{"compound": "Ni₃AgCu₂Sn₂", "space_group": "Pmm2", "system": "+3.6% biaxial strain in the (001) plane, other dimensions held", "method": "GGA-PBE", "mean distance to the nearest neighbour [Å]": 2.683, "shortest distance from Cu to its first shell of neighbours [Å]": 2.694, "longest distance from Cu to its first shell of neighbours [Å]": 3.219}
{"compound": "ZnCr₂Mn₂O₈", "space_group": "Cmce", "method": "PBE+U", "magnetic moment [μB per atom]": 0.9}
{"compound": "cobalt monogermanide", "space_group": "Pm3̄m", "method": "GGA-PBE", "density of states within about 0.2 eV of the Fermi level [states/eV per atom]": 0.683, "mean Fermi velocity [10⁵ m/s]": 3.336, "spin polarisation near the Fermi level [%]": -43.95, "largest spin moment on one atom [μB]": 0.784}
{"compound": "Al₂PSb", "space_group": "P3m1", "system": "-1.5% uniaxial strain along [11-20]", "method": "r2SCAN meta-GGA", "electron effective mass [electron masses]": 0.19}
{"compound": "Hf3ZrO8", "space_group": "P-42m", "system": "-0.5% biaxial strain in the (001) plane", "method": "PW91", "remark": "doubtful", "hole mass (harmonic mean over directions) [m_e]": 1.228}
{"compound": "CoAuAl3", "space_group": "P3m1", "system": "+1% uniaxial strain along [0001]", "method": "EAM (force field)", "volume [Å³ per atom]": 17}
{"compound": "BaCuF2Cl2", "space_group": "R-3m", "method": "PW91+U", "largest spin moment on one atom [μB]": 0.561}
{"compound": "hexagonal gadolinium(III) oxide", "space_group": "P3̄m1", "system": "+1% biaxial strain in the (0001) plane, other dimensions held", "method": "LDA (VWN)", "largest spin moment on one atom [μB]": 6.876}
{"compound": "tellurium-I", "system": "at 4 GPa", "method": "r2SCAN+rVV10+SOC", "remark": "without LO-TO splitting", "highest zone-center phonon [cm⁻¹]": 134, "experimental value": "Te (P3221) at ambient pressure: highest zone-centre phonon = 141 cm⁻¹ (Raman at room temperature)"}
{"compound": "Ba4HfZr3O12", "space_group": "Im-3m", "system": "+1% biaxial strain in the (001) plane", "method": "PET-OMAD-S (machine-learned potential)", "energy relative to the unstrained cell [meV/atom]": 3.053, "mean in-plane stress, positive in tension [GPa]": 3.291}
{"compound": "GaAl₃B₂As₆", "space_group": "Cm", "system": "-1.5% biaxial strain in the (001) plane, other dimensions held", "method": "HSEsol", "calculated band gap [eV]": 1.0}
{"compound": "GaAlP₂", "space_group": "Pmn2₁", "system": "+3% biaxial strain in the (001) plane", "method": "GFN1-xTB (tight binding)", "volume [Å³ per atom]": 23}